Simulation summary

r2SCAN meta-GGA predicts that Hf2CdB3 (space group P-3m1) has a shear modulus of 93.9 GPa and a Young's modulus E of 236 GPa. r²SCAN+rVV10 predicts that CrRuO5 (space group P1, no. 1) has a V/N of 13.9 Å3/atom. r2SCAN meta-GGA predicts that V2RuSi6 (space group Cccm, no. 66) has a bulk modulus B0 of 202 GPa. r2SCAN meta-GGA predicts that NaLiCuOF2 (space group P1, no. 1) has a theoretical density of 3.77 g/cm^3, a decomposition energy ΔEd (compound minus competing phases) of 57 meV atom⁻¹ and an E_coh per atom of 4.10 eV per atom. r²SCAN+U predicts that BaCr2RuO6 (space group C2/m, no. 12) has a V/N of 14.2 Å3/atom. r2SCAN meta-GGA predicts that ordered Ba0.5Ca0.5AuAs (space group Pnnm, no. 58) has a shear modulus of 32 GPa and a Young's modulus E of 81 GPa. r²SCAN+U gives LiFeP2O7 (space group P-1) a V/N of 9.3 Å3/atom. In the lab, LiFeP2O7 (P21) shows a volume of 11.60 Å³/atom (diffraction). r2SCAN meta-GGA predicts that a (100) slab of Mn2NiAu (space group I4/mmm, no. 139) has a surface energy σ of 1.38 J/m². r²SCAN+U, by a search for non-collinear orders gives CaCuO2 (space group P6_122, no. 178) a net magnetic moment (non-collinear calculation) of 0.00 μB per formula unit. r²SCAN+rVV10 gives CuTiO2(TeO3) (space group P212121) a V/N of 11.8 Å3/atom. r²SCAN+U predicts that V2O(PO4) (space group I4_1/amd, no. 141) (remark: not an altermagnet) has a degree of spin polarisation of a current flowing in the best direction of 0.00 %, a maximum altermagnetic splitting ΔE_max of 0.00 eV and an avg. altermagnetic splitting ΔE_avg of 0.000 eV. r²SCAN+rVV10 gives NbF (space group C2/m, no. 12) a V/N of 16.7 Å3/atom. r2SCAN meta-GGA predicts that Nb4O5 (space group P4_2/nmc, no. 137) has a total magnetic moment per atom of 0.00 μB per atom. DFT (PBEsol) gives Cr3Si-type Nb3Al a V/N of 17.0 Å3/atom. r2SCAN meta-GGA predicts that LaNiMn2N3 (space group Cmcm, no. 63) has a V/N of 12.0 Å3/atom. r²SCAN+U gives LiCoMn3O8 (space group P2_13, no. 198) a shear modulus of 77 GPa and a Young's modulus E of 194 GPa. r²SCAN+rVV10 gives ordered NiHf0.5Zr0.5S3 (space group R-3m, no. 166) a largest local moment of 0.79 Bohr magnetons, a Js of 0.00 T, a spin polarization ratio at the Fermi energy (absolute value) of 0.00 % and an E(lowest non-FM order) − E(FM) of -6 meV per magnetic atom. r2SCAN meta-GGA predicts that Nb2MoO6 (space group P2/c) has an E_form of -2.57 eV per atom. r2SCAN meta-GGA gives ScSi (space group Fm-3m, no. 225) a computed Eg of 0.00 eV. Experimentally, ScSi (Cmcm) has a band gap of 0 eV (metallic, no gap). r2SCAN meta-GGA predicts that LaZnO2 (space group P4/mmm, no. 123) has a total magnetic moment per atom of 0.00 μB per atom. PBEsol+DMFT at 600 K with a fixed double counting, paramagnetic predicts that A15 Nb3Cr (double counting: fixed, bands: pbesol, kelvin: 600) has a DMFT-calculated electronic gap of the paramagnet of 0.0 eV, a m*/m_band (DMFT) of 2.07, a DMFT Sommerfeld coefficient Cel/T per formula unit of 32.0 mJ/(mol K²), a long-time local moment from DMFT of 1.56 Bohr magnetons and an equal-time local moment from DMFT of 2.6 Bohr magnetons. r²SCAN+U+rVV10 predicts that MoSeF7 (space group P-1, no. 2) has a largest local moment of 1.75 Bohr magnetons, a Js of 0.00 T and an E(lowest non-FM order) − E(FM) of -1 meV per magnetic atom. r2SCAN meta-GGA predicts that a (100) slab of CsCl-type TiBe has a surface energy σ of 2.75 J/m². r²SCAN+rVV10 predicts that Cu2PF (space group P6/mmm, no. 191) has a theoretical density of 4.39 g/cm^3, a decomposition energy ΔEd (compound minus competing phases) of 274 meV atom⁻¹, an E_coh per atom of 3.82 eV per atom and a density of states at the Fermi level of 0.17 per eV per atom.